First-principles data

Ga2InAlP4 (P3m1) was studied in DFT-LDA, where its enthalpy of formation equals -0.37 eV/atom.

Within PBE+rVV10L, Ta4Ru2C3N3 (P-62m) (remark: doubtful) is found to have a DOS near EF (about ±0.4 eV) of 0.561 states/eV per atom.

As measured, unstrained TlInS2 (layered, C2/c) has a smallest direct gap of 2.58 eV (10 K, absorption and reflection spectroscopy). TlInS2-II (R-3m) (+6.75% shear strain between [0001] and [11-20]) was studied in GGA-PBEsol, where its calculated direct band gap equals 0.967 eV.

SnGe2O6 (C222) was studied in rigid-ion Morse (force field), where its mean atomic volume equals 19.2 Å³/atom.

Within MACE-MPA-0 (machine-learned potential), CdZn3S4 (P3m1) is found to have a lowest zone-centre optic mode frequency (negative when imaginary) of 40.00 1/cm.

LiZn (Pm-3m) was studied in SevenNet-0 (machine-learned potential), where its enthalpy of formation equals -0.17 eV/atom.

Sn3GeSi2N8 (Pm) (+1.5% biaxial strain in the (001) plane) was studied in GGA-PBE, where its lattice parameter a equals 8.409 Å, its b equals 3.251 Å, its lattice parameter c equals 8.309 Å, its density ρ equals 4.992 g/cm3, its average nearest-neighbor distance equals 1.850 Å and its shortest Sn nearest-neighbour distance equals 2.001 Å.

Within GGA-PBEsol, HfZr3Se8 (P-43m) (at 1 GPa) is found to have a lattice parameter a of 6.501 Å, a density ρ of 6.551 g/cm3, an average nearest-neighbor distance of 2.650 Å, a shortest Hf nearest-neighbour distance of 2.569 Å, a distance from Hf to its farthest first-shell neighbor of 2.569 Å and a volumetric strain of -1.081 %.

cobalt(II) fluoride (P42/mnm) was studied in PW91, where its net magnetic moment μ equals 0.00 μB/atom.

Mn2SSe (P3m1) was studied in rSCAN (remark: not the ground state), where its net magnetic moment μ equals 2.50 μB/atom.

A 2D sheet of FeAu2SiS4 was studied in GGA-PBE, where its IP equals 4.96 eV.

CoRuCu (P3m1) was studied in MACE-MPA-0 (machine-learned potential), where its bulk modulus K equals 195 GPa.

Within PET-OMAD-S (machine-learned potential), In3Sn (Cmmm) (+1.5% biaxial strain in the (010) plane, other dimensions held) (remark: doubtful: it relaxed to a cell whose proportions differ from the given one's by over 8%) is found to have a lowest zone-centre optic mode frequency (negative when imaginary) of 29.45 1/cm.

Within HSE06@PBE, GaB3N3P (Pmm2) is found to have a calculated band-gap energy of 2.62 eV.

Within optB86b-vdW, CoZn (P-6m2) is found to have a mean atomic volume of 11.9 Å³/atom.

Experiment gives MgO (Fm-3m) a bulk modulus of 162 GPa (300 K). Within PBE+D3(BJ), h-magnesium oxide (P63/mmc) is found to have a bulk modulus K of 131 GPa.